DFT results

According to r2SCAN, GeSiCSn (P3m1) has a V/N of 18.5 A^3/atom.

As measured, Li2Sn5 (P4/mbm) has a volume of 23.56 Å³/atom (diffraction). At the PBEsol level, Li2Sn5 (P4/mbm) shows a V/N of 23.0 A^3/atom.

According to LDA, AgCrSeTe (R3m) has a V/N of 21.4 A^3/atom.

At the PBE level, MgFeB4 (P6/mmm) shows a V/N of 8.6 A^3/atom.

At the PBE level, ordered BiIn0.5Ga0.5O3 (R3) shows a V/N of 14.3 A^3/atom.

At the r2SCAN level, Re2AlB2 (Cmmm) shows a V/N of 10.6 A^3/atom.

According to PBEsol, V2STe2 (P-6m2) has a V/N of 21.3 A^3/atom.

According to PBEsol, TlGa3Al4 (R-3m) has a V/N of 18.4 A^3/atom.

According to PBEsol, ordered Ga0.5Al0.5P (Pmc2_1) has a V/N of 20.3 A^3/atom.

At the PBE level, HfZrWN3 (C2) shows a V/N of 11.4 A^3/atom.

At the PBEsol level, ordered Al0.75In0.25P0.5As0.25Sb0.25 (Pm) shows a V/N of 24.3 A^3/atom.

According to PBEsol, HfTiB2 (Pmn21) has a V/N of 11.6 A^3/atom.

According to PET-OMat-S (machine-learned potential), AlBN2 (Cm) has a V/N of 8.1 A^3/atom.

Experimentally, PtSi (Pnma) has a volume of 14.79 Å³/atom (diffraction). At the SevenNet-l3i5 (machine-learned potential) level, orthorhombic PtSi shows a V/N of 15.4 A^3/atom.

According to MACE-MPA-0+D3(BJ) (machine-learned potential), HfSnS2Se2 (P2/m) has a V/N of 23.7 A^3/atom.

According to SevenNet-l3i5 (machine-learned potential), ordered Hf0.5Ti0.5Si (P2_1/m) has a V/N of 16.2 A^3/atom.

According to PET-OMat-S (machine-learned potential), PtFeNi6 (Fm-3m) has a V/N of 11.6 A^3/atom.

At the PBE level, ordered Mg0.5Cd0.25Hg0.25Te (Cm) shows a V/N of 35.5 A^3/atom.

When GaN (P63mc) is measured, the volume is 11.52 Å³/atom (diffraction). According to PBE, zinc-blende GaN has a V/N of 11.8 A^3/atom.

At the PBE level, ordered Cd0.25Mg0.25Zn0.5Se0.5Te0.5 (Cmm2) shows a V/N of 29.0 A^3/atom.

At the PBEsol level, TaNbSe5 (P2/m) shows a V/N of 28.0 A^3/atom.

At the PBEsol level, AlBP2 (P3m1) shows a V/N of 15.8 A^3/atom.

According to MACE-MPA-0 (machine-learned potential), Ni2Cu5 (C2/m) has a V/N of 11.7 A^3/atom.

At the PBE level, SrTiTe3 (P6_3/mmc) shows a V/N of 31.0 A^3/atom.